First-principles data

* Tl4InI5, (010) film, about 10 Å thick, with Na for the outermost In: HISS E_vac − E_VBM 5.48 eV
* Ag5Al (P4/mmm), neutral Al-on-Ag antisite (site 3 of 3), 24-atom cell: DFT-r2SCAN electronic density of states near the Fermi level (within about 0.4 eV) 0.247 states/eV per atom
* Fr3IrF6 (Fm-3m), neutral O interstitial, 30-atom cell: EV93 (remark: doubtful: differences from other cells or methods may come from unequal k-meshes, smearings or other settings) maximum site-projected spin moment 0.788 μ_B
* YIn5O9 (Cm): DFT-r2SCAN average distance from Y to its 6 nearest neighbors 2.283 Å, average distance from In to its 6 nearest neighbors 2.236 Å
* orthorhombic YPd₂Ga(100) slab (Pnma), slab thickness = 3.6 Å: DFT-HSE06 theoretical band gap Eg 0.00 eV
* orthorhombic ZnO (Pbca), point defect V(O)⁰, 32 atoms per supercell: DFT-r2SCAN average displacement of first-nearest-neighbor atoms away from the defect site -0.202 Å, maximum host-atom displacement 0.246 Å
* orthorhombic La₂Cu₃Ga (Fmmm): DFT-r2SCAN lattice parameter along the a axis 7.967 Å, b-axis length 8.634 Å, unit-cell parameter c 15.09 Å
* monoclinic Fe₅Pt₄Pd(110) slab (P2/m), slab thickness = 9.2 Å: DFT-r2SCAN (remark: doubtful: the cells may differ in a second way, such as a distortion that only some of them made, so their differences needn't come from the stated change) magnetic moment 1.84 μB per atom
* tetragonal RhNi₄ (I4/mmm): MACE-MPA-0 (machine-learned potential) ΔHf 0.03 eV/atom
* tetragonal Ba₂Ag₂CoO₂Se₂ (I4/mmm): N12 magnetic moment 0.24 μB per atom
* tetragonal MgTi₂Nb (P4/mmm): optB88-vdW (remark: doubtful: it includes the strain energy of another functional's geometry) ΔHf 0.08 eV/atom
* NbCoB2 (Pnma), (010) surface, 4.7 Å film: DFT (LDA) electronic density of states near the Fermi level (within about 0.2 eV) 0.833 states/eV per atom
* NaFeS2O8 (C2/m), neutral Fe-on-S antisite, 36-atom cell, from the pure elements: DFT-r2SCAN (remark: not the ground state; doubtful) defect formation energy 3.15 eV
* delafossite ScCuO₂ (R-3m), point defect As(O), doped with 3.85% arsenic: DFT-HSE06 theoretical largest Eg near the Fermi energy 1.637 eV, theoretical HOMO-LUMO gap 0.888 eV, total spin moment per cell 1 μ_B, maximum site-projected spin moment 0.281 μ_B; vs experiment: undoped ScCuO2 (3-layer polytype, R-3m): optical gap 3.88 eV (powder, UV-vis absorption spectra)
* orthorhombic Co₇Ni (Immm): DFT-r2SCAN magnetic moment 1.71 μB per atom
* La2SnSe5 (Pbam): MACE-MPA-0 (machine-learned potential) (remark: without LO-TO splitting) highest optical phonon frequency at Γ 179 cm⁻¹
* tetragonal Zr₄NiGe(100) slab (I422), slab thickness = 13.0 Å: DFT-HSE06 work function Φ 2.91 eV
* rock-salt YSb (Fm-3m), (001) surface, 9.2 Å film: HSE12 work function Φ 3.97 eV
* hexagonal Hf₃Co₂Au₃ (P-62m): vdW-DF-C09 theoretical band gap Eg 0.00 eV
* Pd5AgZn4 (P4/mmm): MACE-MPA-0 (machine-learned potential) shear modulus (VRH average) 36.49 GPa, aggregate Young's modulus Y (VRH) 99.75 GPa, C11 170.3 GPa, C12 88.13 GPa, C13 119.8 GPa, C33 130.6 GPa
* Sn3Ge4Te7 (Cm), Al substituting for Sn (site 3 of 3), 1 in 12: DFT-r2SCAN theoretical HOMO-LUMO gap 0.000 eV
* trigonal AgAlSe₂(11-20) slab (P3m1), slab thickness = 5.6 Å: DFT-HSE06 electron affinity χ 3.67 eV
* CaHSBr (P63mc), (11-20) surface, 8.7 Å film: DFT-r2SCAN surface energy per unit area 0.34 J/m²
* orthorhombic antiperovskite Ba₃GeO(001) slab, slab thickness = 11.2 Å: DFT-HSE06 ⟨dNN⟩ 2.790 Å, extent of the slab's atomic coordinates along the surface normal 10.31 Å, minimum interatomic distance 2.499 Å
* tetragonal NbIr₂ (I4₁/amd): DFT (LDA) theoretical band gap Eg 0.00 eV
* gamma-Sr₂GeSe₄, point defect Cl(Se) (3-fold site), 1 in every 16 substituted: DFT-PBEsol total spin moment per cell 1 μ_B, maximum site-projected spin moment 0.216 μ_B
* orthorhombic BaO₆Cl₂ (Fdd2), point defect F(O) (site 2 of 3), 1 in every 24 substituted: DFT-r2SCAN theoretical largest Eg near the Fermi energy 3.595 eV, theoretical HOMO-LUMO gap 1.435 eV
* kyanite (Al₂SiO₅), point defect W(Al) (site 1 of 4), 1 in every 8 substituted: vdW-DF2 total spin moment per cell 3.004 μ_B, maximum site-projected spin moment 2.224 μ_B
* K2S2O5 (P21/m), neutral O vacancy (site 1 of 3), 36-atom cell, from the pure elements: DFT-HSE06 (remark: doubtful: it includes the strain energy of another functional's geometry) defect formation energy 2.78 eV
* antiperovskite La₃InN: LAK theoretical band gap Eg 0.00 eV
* tetragonal Cr₄Al (I4/m): DFT-HSE06 electronic density of states near the Fermi level (within about 0.2 eV) 0.449 states/eV per atom
* tetragonal PdPb₂(100) slab (I4/mcm), slab thickness = 6.9 Å: rev-vdW-DF2 (remark: doubtful: it includes the strain energy of another functional's geometry) surface energy per unit area 0.60 J/m²